Simulation summary

Within SevenNet-0+D3(BJ) (machine-learned potential), the point defect F_O (5-fold site) in Sr₂ZnTeO₆ in C2/m (on 1 of 24 sublattice sites) is found to have a substitution energy E_sub of -0.8 eV.
Within PBEsol, Ge₃Si₃N₈ in R3 is found to have a theoretical largest gap near EF of 3.052 eV and a theoretical energy gap between occupied and unoccupied states of 3.052 eV.
Within HSE06+D3(BJ), the point defect Sb_S (site 3 of 4) in Pt₄S₄Se₃Te in Pm (on 1 of 8 sublattice sites) is found to have an electronic density of states near the Fermi level (within about 0.4 eV) of 0.144 states/eV per atom.
A (010)-oriented surface of Al₂PN in Cm (film thickness 10.4 Å) was studied in PBEsol+D3, where its VBM depth below vacuum equals 5.5 eV.
Within DSH, the point defect Si_As in Li₄BaAs₂ in R3̄m (on 1 of 14 sublattice sites) is found to have a theoretical largest gap near EF of 0.963 eV and a theoretical energy gap between occupied and unoccupied states of 0.000 eV.
Within evGW0@PBEsol, SnSeTe in C2 is found to have a theoretical energy band gap of 0.7 eV.
A (100)-oriented surface of BaPb₂F₅I in P4/nmm (film thickness 9.0 Å) was studied in PBEsol, where its surface energy γ equals 0.5 J m⁻².
Mg₄HgPbSe₄Te₂ in Cm was studied in SevenNet-0 (machine-learned potential), where its isotropic shear modulus μ (Hill approximation) equals 11.30 GPa, its Hill Young's modulus EH equals 30.76 GPa, its highest Γ-point phonon frequency of the simulation cell equals 266.8 cm-1, its mixing energy relative to Mg₂PbSe₂Te and Mg₂HgSe₂Te in the Cmc21 structure equals 7.547 meV/atom, its Poisson's ratio νH in the Hill approximation equals 0.361 and its longitudinal sound speed in the polycrystalline material equals 3.320 km s⁻¹.
Within SCAN+rVV10, CoPt3 in Pm-3m (remark: doubtful: the run may have ended in a false, metastable or unconverged electronic or spin state) is found to have a net magnetization of 0.8 μB per atom. When it is measured, the saturation moment per atom is 0.61 μB.
The neutral point defect K_Cs (next to 3 Bi and 6 Cs) in Cs₅KBi₂ in P6̄m2 (pure-element reservoirs, 32-atom supercell) was studied in PBEsol, where its formation enthalpy equals -0.1 eV.
YLuSc₂Ta₄O₁₆ in C2 was studied in r2SCAN, where its electron effective mass equals 1.50 m_e.
A (101̄0)-oriented surface of dizirconium silicide in P6̄2m (film thickness 19.0 Å) was studied in rMS-RPBEl, where its electronic density of states near the Fermi level (within about 0.2 eV) equals 0.814 states/eV per atom.
LaPdNiSb₂ in P4/nmm was studied in r2SCAN, where its electronic density of states near the Fermi level (within about 0.2 eV) equals 0.385 states/eV per atom.
A (010)-oriented surface of InGa₂P₂Sb in Imm2 (film thickness 8.2 Å) was studied in PBEsol, where its electron affinity equals 4.1 eV.
The point defect S_O (site 4 of 11) in Bi₄Ta₂O₁₁ in P1̄ (on 1 of 22 sublattice sites) was studied in BLYP, where its theoretical largest gap near EF equals 2.692 eV and its theoretical energy gap between occupied and unoccupied states equals 2.692 eV.
Within r2SCAN, a (100)-oriented surface of Au₃In₄Sn₂ in I4̄m2 (film thickness 9.3 Å) is found to have a work function of 4.4 eV.
Within LDA, Mg4Pd3 in R-3 (remark: doubtful) is found to have an electronic density of states near the Fermi level (within about 0.4 eV) of 0.390 states/eV per atom.
Within vdW-DF-cx, a (100)-oriented film of HfNbAg (~8 Å thick, outermost Ag replaced by Li) is found to have a work function of 2.8 eV.
BaAu₃Tl₃ in Pmmn was studied in HSE06, where its electronic density of states near the Fermi level (within about 0.4 eV) equals 0.359 states/eV per atom.
Within LDA (VWN), the (001) surface of V2Pt in Fmmm (5.9 Å film) (remark: doubtful: it includes the strain energy of another functional's geometry) is found to have a surface energy γ of 3.6 J m⁻².
The point defect Bi_Sn in Ba₂CaSnSe₄ in P2/m (on 1 of 4 sublattice sites) was studied in r2SCAN, where its substitution energy E_sub equals 1.1 eV.
The neutral point defect In_Zn (4-fold site) in MgLa₂Zn₃In₄ in P4̄m2 (pure-element reservoirs, 30-atom supercell) was studied in r²SCAN+D3(BJ)-ATM, where its formation enthalpy equals -0.3 eV.
A (100)-oriented surface of Si₂GeSn in Ama2 (hydrogen-terminated film, 6.0 Å thick) was studied in HLE17, where its VBM depth below vacuum equals 6.2 eV.
A (010)-oriented surface of InGaAl₃Sb₅ in Cm (film thickness 6.6 Å) was studied in HSE03, where its theoretical energy band gap equals 0.5 eV.